First-principles data

crystal	symmetry	functional	result	measured
Ca4RhAu	C2/c	DFT-r2SCAN	unscreened plasma energy of free electrons 2.74 eV; least unscreened plasma energy over polarisations 2.51 eV; lowest plasmon 9.53 eV; plasmonic quality −ε1/ε2 at 633 nm 0.64; sunlight absorbed by an opaque piece 39 %; daylight through a 10 nm film 42 %	-
Al2Se3	Pnma	DFT-r2SCAN	volume 24.2 Å³/atom	Al2Se3 (Cc): volume = 24.63 Å³/atom (diffraction)